| formula | symmetry | case | method | remark | result | lab value |
|---|---|---|---|---|---|---|
| 1T-PtS$_{2}$ | - | - | vdW-DF3-opt2 | doubtful: it relaxed to a cell whose proportions differ from the given one's by over 8% | calculated smallest direct gap 0.618 eV | - |
| trigonal ordered Mg$_{0.25}$Cd$_{0.75}$S$_{0.75}$Se$_{0.25}$ | No. 156 | -1.2% biaxial strain in the (0001) plane | AM05 | - | calculated smallest direct gap 1.048 eV | - |
| tetragonal Ag$_{2}$AuTlTiO$_{4}$ | No. 111 | - | HSE12 | - | calculated smallest direct gap 2.567 eV; hole mass (harmonic mean over directions) 1.251 m_e | - |
| trigonal Ga$_{5}$AlAs$_{4}$Sb$_{2}$ | No. 156 | - | CAM-B3LYP+SOC | - | calculated smallest direct gap 2.522 eV | - |
| HgZn4S5 | I-4m2 | - | rev-vdW-DF2 | - | calculated smallest direct gap 1.058 eV | - |
| monoclinic ordered SnS$_{0.6}$Te$_{0.4}$ | No. 12 | on the lattice of Pb5S3Te2 | HSE06 | - | calculated smallest direct gap 0.383 eV | - |
| orthorhombic Al$_{3}$B$_{2}$As$_{5}$ | No. 44 | - | r2SCANh | - | calculated smallest direct gap 1.445 eV | - |
| In3Al2P4Sb | R3m | +3% biaxial strain in the (0001) plane | HSE06 | - | calculated smallest direct gap 0.307 eV; energy relative to the unstrained cell 19.20 meV/atom; mean in-plane stress, positive in tension 3.905 GPa | - |
| monoclinic Ba$_{2}$Nb$_{2}$O$_{7}$ | No. 12 | +3% uniaxial strain along [010], other dimensions held | HSE06 | - | calculated smallest direct gap 5.750 eV | - |
| Föppl-structure LiO | - | -1% uniaxial strain along [11-20] | HSE06 | - | calculated smallest direct gap 4.212 eV | unstrained LiO (P63/mmc): optical gap = 3.0 eV (powder, 295 K, UV/Vis diffuse reflectance) |
| rhombohedral Na$_{2}$PbSnCl$_{6}$ | No. 146 | - | r²SCAN | - | calculated smallest direct gap 3.828 eV | - |
| orthorhombic Li$_{2}$MgBr$_{4}$ | No. 65 | +1.5% shear strain between [100] and [001] | HSE06 | - | calculated smallest direct gap 5.822 eV; energy relative to the unstrained cell 0.146 meV/atom; shear stress 0.131 GPa | - |